| Formula | Space group | Case | Theory | Remark | Theoretical band gap [eV] | experimental value |
|---|---|---|---|---|---|---|
| L10 VIr | - | +1.5% (001) biaxial strain | revPBE | - | 0.0 | - |
| cubic perovskite CaHfO3 | - | - | GW (G₀W₀@LDA) | - | 5.6 | - |
| orthorhombic MgCdSSe | Pmm2 | lattice parameters set to MgZnSSe values | HSE06@PBE | - | 2.8 | - |
| hexagonal K2CdZnP2 | P-6m2 | - | r2SCAN0 | - | 2.0 | - |
| CaMg2Bi2 | P-3m1 | - | r2SCAN0 | - | 2.0 | - |
| orthorhombic CaZnAsI | Pmm2 | - | HSE06@PBE | - | 1.8 | - |
| monoclinic NaCo5O3F5 | Cm | -3% axial strain in the [010] direction | PBE | not the ground state | 0.0 | - |
| cubic perovskite LaAlO3 | - | -1% (001) biaxial strain | TASK | - | 4.6 | unstrained LaAlO3 (R-3c): band gap = 5.6 eV (single crystal, optical measurement) |
| trigonal ordered In0.5Ga0.5P | P3m1 | external pressure of 6 GPa | PBE0@PBE | - | 2.2 | In0.5Ga0.5P (alloy, F-43m) at ambient pressure: band gap = 1.92 eV (298 K, totally disordered alloy, near 1:1 Ga:In) |
| Ba4HfZr3O12 | Im-3m | - | HSE06@PBE | - | 5.2 | - |
| AlAs | - | - | HSE06@PBE | - | 2.1 | band gap = 2.17 eV (300 K) |
| tetragonal NaSbO2 | P4mm | -1% (110) biaxial strain | GW (G₀W₀@LDA) | - | 2.1 | - |